Computed values

Formula & Symmetry & System & Functional & Remark & Result & observed \\
\hline
MgVO3 (magnesium vanadium oxide) & Cmcm & - & DFT-r2SCAN & the magnetic order is undecided & largest local moment 0.72 Bohr magnetons; saturation magnetic polarisation Js 0.17 T; energy change from FM to the most stable non-FM ordering 0.0 meV per magnetic atom & - \\
PdSeS & P2_12_12_1 & - & HSE06, on the structure from r2SCAN+rVV10, of the electrons alone, at long wavelengths & - & optical birefringence from the HSE06 hybrid functional 1.103; index of refraction calculated with HSE06 3.242 & - \\
AgMg2AlTe4 (silver magnesium aluminum telluride) & I-42m & bands: hse06, direction: fastest, kelvin: 300, field: 20, length: 50, deformation: 1.7 & ensemble Monte Carlo (on r2SCAN's valleys corrected by HSE06, with an input set by hand) & with an input chosen by hand & peak electron drift velocity 1.28 10⁷ cm/s; field strength at which the electron drift velocity rises to 90% of its maximum 25 kV/cm; field strength at which the electron drift velocity vd peaks 36 kV/cm; relative decrease in electron velocity between the peak-velocity field and twice that field 23 %; electron drift velocity vd at E = 20 kV/cm 1.023 10⁷ cm/s; average electron energy at 20 kV/cm 0.069 eV & - \\
K2ZnSe2 (potassium zinc selenide) & Ibam & - & perturbation theory (r2SCAN) & - & high-frequency dielectric constant ε∞ used in the AMSET calculation 4.0 & - \\
Ga8O5(BO4)(BO3)3 & Cm & - & DFT-r2SCAN & - & computed direct gap Eg^dir 3.60 eV & Ga8O5(BO4)(BO3)3 (C2/m): band gap = 4.46 eV (powder, hydrothermal synthesis) \\
Ca6ZrO8 (calcium zirconium oxide) & Fm-3m & start: r²SCAN & G0W0 from r2SCAN & - & smallest direct quasiparticle gap from G0W0 on top of r2SCAN 6.88 eV; difference between the direct and fundamental band gaps (G0W0 from r2SCAN) 0.00 eV & - \\
Mg5Se4S & Cmc2_1 & - & DFT-HSE06 & - & magnetic moment 0.0 Bohr magnetons per atom & - \\
Ti-Ta-Sn compound Ti2TaSn & Cmcm & - & r2SCAN, for the best-conducting or the mean polarisation & above a zero of ε1 at 0.98 eV that is too damped to count & lowest plasmon energy for the most conductive or the average polarisation 18.35 eV & - \\
Mg14CdZnO16 (magnesium cadmium zinc oxide) & P4/mmm & - & r2SCANh, of the electrons alone, at long wavelengths & - & birefringence Δn 0.013; index of refraction (n) 1.770 & - \\
AgZnInSe3 (silver zinc indium selenide) & I-42d & - & DFT-HSE06 & - & computed band-gap energy 1.3 eV & - \\
(C2SF7)(AsF6) & P2_1/c & - & HSE06+D3 & - & computed band-gap energy 6.5 eV & - \\
Ba4FeTaO8 (barium iron tantalum oxide) & Cmmm & - & Boltzmann equation in r2SCAN+U & without scattering by spins & lattice thermal conductivity anisotropy κ_max/κ_min at 300 K (r2SCAN+U) 1.4; lowest directional κL at 300 K (r²SCAN+U) 3.54 W/(m K); directionally averaged κL at 300 K (BTE, r2SCAN+U) 4.41 W/(m K) & - \\
SrCa4O5 (strontium calcium oxide) & C2/m & temperature: 300, carriers: electrons, doping: 19 & DFT-r2SCAN & - & thermoelectric power factor (PF) anisotropy ratio, best/worst axis, with electron doping optimised for the best axis (AMSET, T = 300 K) 1.0; ZT at optimal n-type doping (T = 300 K, assumed κL) 0.40; conduction-band deformation potential 3.2 eV; high-frequency dielectric constant ε∞ used in the AMSET calculation 3.5; static relative permittivity supplied to AMSET 15.4; ħω_po 66 meV & - \\
Bi2Ge2O7 & C2/m & - & DFT-HSE06 & - & computed band-gap energy 3.1 eV & - \\
Zr3TiN4 (zirconium titanium nitride) & Cmmm & - & DFT-r2SCAN & - & elastic shear modulus 163 GPa; Young's modulus (Y) 406 GPa & - \\
Sc-Os-Pd compound Sc2OsPd & Fm-3m & (110) surface plane & r2SCAN+rVV10 & - & work function φ 4.1 eV & - \\
B2 MnHg & - & - & revTPSS & - & magnetic moment 0.0 Bohr magnetons per atom & - \\
MgCdSeS & Pna2_1 & temperature: 600, bands: hse06, carriers: electrons, doping: 19 & derived from AMSET without the carriers' screening of phonons (r2SCAN's bands fitted to HSE06's, with spin-orbit coupling), and from the phonons' Boltzmann equation (r2SCAN) & - & figure of merit zT at 600 K and optimal electron doping, with κl scaled from its 300 K value 0.069 & - \\
AuSb & Fm-3m & (100) surface & r2SCAN+rVV10 & - & γ_surf 0.7 J m⁻² & - \\
cristobalite-type boron phosphate & - & - & DFT-r2SCAN & - & bulk modulus K 64 GPa & bulk modulus = 56 GPa (powder, high-pressure X-ray diffraction) \\
Ti4CO & I-4m2 & spin-orbit: if heavy & r2SCAN with the coupling to phonons & - & electronic heat capacity coefficient calculated with r2SCAN, after any correction for spin-orbit interaction 10.81 mJ/(mol K²) & - \\
PaSc2Fe & Cmcm & (011) surface, no spin & DFT-r2SCAN & - & work function φ 3.8 eV & - \\
CdAlSbSe & R3m & - & r2SCAN+rVV10 & - & D_calc 4.93 g/cm³; energy relative to competing phases -15 meV per atom; cohesive energy of the solid 3.16 eV atom⁻¹ & - \\
Bi4Sb3Te & Pm & - & r2SCAN+rVV10 & - & D_calc 8.47 g/cm³; energy relative to competing phases 53 meV per atom; cohesive energy of the solid 2.65 eV atom⁻¹; electronic density of states at the Fermi level N(EF) 0.51 per eV per atom & - \\